A (110) slab of InP (indium monophosphide) (thickness of about 13 Å, with substitution of the outermost P by Sb) was studied in PBEsol, where its CBM depth below vacuum equals 3.99 eV. Within r2SCAN+rVV10, KNaCu2Mo2N4 (P-42m) is found to have a DOS within ~0.4 eV of EF of 0.521 states/eV per atom. half-Heusler SnCuMg was studied in PBEsol, where its mean atomic volume equals 19.4 Å^3/atom. In the lab, it shows a volume of 20.09 Å³/atom (diffraction). Within PBE, the (11-20) facet of Zn3Cd2S4Se (R3m, no. 160) (8.0 Å thick film) is found to have a calculated lowest direct band-gap energy E_dir of 1.984 eV. Within PBEsol, Zn substituting for Ge (site 2 of 2) in 2H-calcium digermanide (site fraction 1/16) is found to have a cell length a of 4.021 Å, a unit cell dimension c of 9.929 Å, an average distance from the dopant site to its 3 nearest neighbors of 2.414 Å and a change in average atomic volume of 0.181 %. Within HSE06@PBE, the (100) facet of stishovite (silicon(IV) oxide) (P42/mnm, no. 136) (6.4 Å thick film) is found to have an IP of 10.09 eV. When SiO2 (amorphous) is measured, the ionisation energy is 9.4 eV. Within PBE, PdNi3Si4 (P21/m) is found to have a θD from the mean sound velocity of 482.9 K. In3Al2P3Sb2 (Cm, no. 8) was studied in PBE, where its mean atomic volume equals 27.9 Å^3/atom. Within HSE06@PBE, YCl3 (yttrium trichloride) (C2/m, no. 12) is found to have a calculated lowest direct band-gap energy E_dir of 6.197 eV. Within revPBE, a 2D slab of InSb3S3Te3 (remark: doubtful) is found to have an IP of 5.40 eV. Within r2SCAN, a 2D slab of Sb4SSe2Te3 is found to have a cell length a of 4.147 Å, a unit-cell parameter b of 7.215 Å and a vertical distance between the top and bottom atoms of 7.083 Å. Within PBE, the (100) facet of C54 titanium digermanide (Fddd, no. 70) (7.6 Å thick film) is found to have a surface energy γ of 1.48 J/m². A neutral S vacancy in Ge3SSeTe (P3m1, no. 156) (supercell of 24 atoms) was studied in PBEsol, where its average outward relaxation of the first-neighbor shell around the defect equals -0.063 Å and its largest displacement of a host atom equals 0.164 Å. NiAs-type PbPt was studied in PBE, where its ΔHf equals -0.21 eV per atom. Experimentally, PbPt (P63/mmc) has a formation enthalpy of -69 kJ/mol, or -0.36 eV per atom (give or take 0.034, by direct synthesis calorimetry). A 2D slab of V2ZrHfS8 was studied in PBE, where its net magnetization equals 0.17 μB per atom. Within PBEsol, Ni4HfZrSi4 (Cmmm) is found to have a calculated bandgap energy of 0.00 eV. Within PET-OMat-S (machine-learned potential), Si3C (R3m, no. 160) is found to have a ΔHf of 0.26 eV per atom. The (110) surface of zinc-blende GaN (F-43m) (4.8 Å film) was studied in HSE06@PBE, where its calculated lowest direct band-gap energy E_dir equals 2.688 eV. As measured, bulk GaN (zincblende, F-43m) has a band gap of 3.24 eV (300 K, direct). AgCo3 (I4/mmm, no. 139) was studied in PW91, where its net magnetization equals 1.31 μB per atom. Within PET-OMat-S (machine-learned potential), a neutral In-on-Ga antisite in GaInSb2 (P3m1) (36-atom cell, from the pure elements) is found to have a formation energy E_f of -0.02 eV. The (010) facet of LaTaO4 (lanthanum orthotantalate) (C2/c, no. 15) (5.7 Å thick film) was studied in PBE0@PBE (remark: doubtful), where its calculated bandgap energy equals 7.56 eV. PdPtSi (I-4m2, no. 119) was studied in r2SCAN, where its cell length a equals 4.046 Å and its unit cell dimension c equals 5.636 Å. A sheet of NiSePS2 (C2) (2 layers) was studied in PBE+D3(BJ), where its DOS within ~0.2 eV of EF equals 0.401 states/eV per atom, its spin polarization around the Fermi energy equals -1.25 % and its maximum spin magnetic moment on a single atom equals 1.138 Bohr magnetons. Within PBEsol, delafossite LaCuO2 (R-3m) is found to have a calculated lowest direct band-gap energy E_dir of 2.419 eV. Ag3Ca3As2P (P-6, no. 174) was studied in PBEsol, where its B0 equals 73 GPa. Within PBE, a (111) slab of FeNi3 (thickness of about 10 Å, with substitution of the outermost Ni by Pd) is found to have a net magnetization of 1.11 μB per atom. A (111) slab of K (elemental potassium) (thickness of about 12 Å, with substitution of the outermost K by Cs) was studied in r2SCAN+D3(BJ) (remark: doubtful), where its DOS within ~0.2 eV of EF equals 1.011 states/eV per atom. MgV2O6 (C2/m) was studied in PET-OMAD-S (machine-learned potential), where its mean atomic volume equals 13.1 Å^3/atom. Experiment gives it a volume of 11.28 Å³/atom (diffraction). N substituting for O in alpha-quartz GeO2 (P3121) (5.56% N) was studied in optB88-vdW, where its total spin magnetic moment of the cell equals 1 Bohr magnetons and its maximum spin magnetic moment on a single atom equals 0.776 Bohr magnetons. Within PBEsol, Bi substituting for Sn in Sn2TiS6 (C2/m, no. 12) (site fraction 1/6) (remark: doubtful: it includes the strain energy of another functional's geometry) is found to have a substitution energy of 1.09 eV. Within PBE, MnCoAs (P-62m) is found to have a mean atomic volume of 12.9 Å^3/atom. The (001) surface of Pt3Ag2 (C2/m) (9.0 Å film) was studied in r2SCAN, where its work function φ equals 4.36 eV.